GW (G0W0@PBE) predicts that hexagonal La2O3 in P-3m1 has a theoretical E<sub>g</sub> (direct) of 5.614 eV. Experiment gives La2O3 (C-form, Ia-3) an optical gap of 5.6 eV (film, onset of strong absorption, UV absorption edge).
DFT (LDA) gives S<sub>2</sub>SeTi<sub>3</sub> in Cm, monoclinic (+1.6% axial strain along [100] at fixed cross-section) (remark: doubtful) a density of states within about 0.2 eV of the Fermi energy of 0.204 states/eV per atom.
DFT (PBEsol) gives perovskite barium zirconium sulfide (remark: doubtful) a static k value of 27. Experiment gives it a static permittivity of 80 (distorted perovskite (GdFeO3 type), single crystal, impedance spectroscopy).
GFN1-xTB (tight binding) predicts that NbS<sub>8</sub>W<sub>3</sub> in Imm2, orthorhombic ((010) biaxial strain, ε = -1%) has a density of states within about 0.4 eV of the Fermi energy of 0.356 states/eV per atom, a total energy per atom referenced to zero strain of 2.165 meV per atom and a direction-averaged in-plane stress σ<sub>ip</sub> (positive for tension) of -2.187 GPa.
WC predicts that Ge<sub>2</sub>HfO<sub>8</sub>Zr in I-4, tetragonal ((001) biaxial strain, ε = +3%) has a theoretical energy band gap of 3.4 eV.
PBE+D3(BJ) predicts that WMo3S3Se5 in P3m1 (+3% biaxial strain in the (0001) plane, other dimensions held) has an electron band mass of 0.66 m_0.
rigid-ion Morse (force field) gives BaTiO<sub>3</sub> (BTO) in Amm2, orthorhombic (at 6 GPa) (remark: doubtful) an atomic volume of 12 Å³ per atom. Experiment gives BaTiO3 (Amm2) at ambient pressure a volume of 12.85 Å³/atom (diffraction).
DFT (PBE) gives TiS (titanium monosulfide) in P-6m2, hexagonal (remark: doubtful: it includes the strain energy of another functional's geometry) an energy relative to the R-3m phase of -138.2 meV per atom.
DFT (PBE) predicts that In<sub>3</sub>P<sub>2</sub>Sb in P3m1, trigonal has a frequency of the lowest Γ-point optical mode (negative values denote imaginary frequencies) of 30.06 cm^-1.
rVV10 gives MoSe<sub>2</sub>Te<sub>2</sub>W in P-6m2, hexagonal (remark: doubtful) an electron band mass of 0.46 m_0.
r2SCAN+rVV10 predicts that a sheet of WMoS4 has a theoretical energy band gap of 1.8 eV.
DFT (r2SCAN) gives Cr6GaAl in Pm-3 a theoretical energy band gap of 0.0 eV.
DFT (PBEsol) gives Si<sub>4</sub>TiW<sub>2</sub>Zr in Pmm2, orthorhombic an atomic volume of 15 Å³ per atom.
AM05 predicts that GaInSTe in Pm, monoclinic ((001) biaxial strain, ε = +1.6%) has a hole conductivity effective mass (directional harmonic mean) of 1.191 m_0.
DFT (LDA) gives MnPd2Al in I4/mmm (remark: not the ground state) a density of states within about 0.4 eV of the Fermi energy of 0.549 states/eV per atom and a highest spin moment of any atom of 3.606 Bohr magnetons. Experiment gives MnPd2Al (phase not stated) an ordered moment of 4.4 μB (for Mn, disordered, neutron diffraction).
MACE-MPA-0 (machine-learned potential) gives Ge<sub>4</sub>NiRu in R-3m, rhombohedral a bulk modulus K of 122 GPa.
DFT (LDA) gives BAs (boron arsenide) in P-6m2, hexagonal a theoretical E<sub>g</sub> (direct) of 0.594 eV. As measured, BAs (F-43m) has a smallest direct gap of 4.12 eV (298 K, ellipsometry).
PET-MAD-S 1.6 (machine-learned potential) gives TaNbC2 in Imma a formation energy of -0.7 eV/atom.
DFT (PBEsol) predicts that IrMn<sub>2</sub>Pd in C2/m, monoclinic has a d<sub>min</sub>(Ir–first shell) of 2.595 Å and a longest Ir bond length in the first coordination shell of 2.761 Å.
DFT (LDA) gives Bi<sub>3</sub>Sb<sub>5</sub> in R3m, rhombohedral a bulk modulus K of 46 GPa.
DFT (r2SCAN) predicts that alpha-Ti in P63/mmc has a density of states within about 0.2 eV of the Fermi energy of 0.906 states/eV per atom.
DFT (LDA) gives AuCu<sub>3</sub>O<sub>8</sub> in Amm2, orthorhombic (remark: doubtful: it relaxed to a cell whose proportions differ from the given one's by over 8%) a density of states within about 0.4 eV of the Fermi energy of 0.654 states/eV per atom.
DFT (PBEsol) gives AlGaPSb in R3m, rhombohedral an atomic volume of 25 Å³ per atom.
DFT (PBEsol) gives BaCoCO2 in P4/mmm a density of states within about 0.2 eV of the Fermi energy of 0.719 states/eV per atom, a spin polarization near the Fermi level of -48.97 % and a highest spin moment of any atom of 0.867 Bohr magnetons.
DFT (LDA) gives NaCl-type erbium antimonide ((111) biaxial strain, ε = -1%) a density of states within about 0.2 eV of the Fermi energy of 8.385 states/eV per atom, an avg. Fermi velocity v<sub>F</sub> of 0.426 10⁵ m/s, a spin polarization near the Fermi level of -94.48 % and a highest spin moment of any atom of 2.521 Bohr magnetons. When unstrained ErSb (Fm-3m) is measured, the ordered moment is 7 μB (for Er, at a low temperature, by neutron diffraction).
DFT (PBEsol) gives FePt2Ni5 in P4/mmm (+1.5% biaxial strain in the (001) plane) a density of states within about 0.2 eV of the Fermi energy of 1.286 states/eV per atom, a spin polarization near the Fermi level of -57.46 %, a highest spin moment of any atom of 2.924 Bohr magnetons, a total energy per atom referenced to zero strain of 4.215 meV per atom and a direction-averaged in-plane stress σ<sub>ip</sub> (positive for tension) of 3.743 GPa.
DFT (PBE) gives CdO<sub>6</sub>Sn<sub>2</sub>Zn in R3, rhombohedral ([11-20]–[0001] shear strain: +1.5%) an electron band mass of 0.16 m_0.
DFT (PBEsol) predicts that Co2HfV2 in I4/mmm has a density of states within about 0.2 eV of the Fermi energy of 0.827 states/eV per atom.
DFT (PBE) predicts that cubic hafnia has an atomic volume of 11 Å³ per atom. Measurements on it find a volume of 11.15 Å³/atom (diffraction).
DFT (PBEsol) predicts that CaLiSb in P4/nmm, tetragonal ((001) biaxial strain, ε = +2%) has a frequency of the lowest Γ-point optical mode (negative values denote imaginary frequencies) of 79.03 cm^-1.
DFT (PBEsol) gives CN<sub>3</sub>Nb<sub>2</sub>V<sub>2</sub> in Cm, monoclinic (-3% axial strain along [001] at fixed cross-section) a density of states within about 0.2 eV of the Fermi energy of 0.457 states/eV per atom.
DFT (PBEsol) gives AlCu<sub>3</sub> in P4/mmm, tetragonal an atomic volume of 12 Å³ per atom.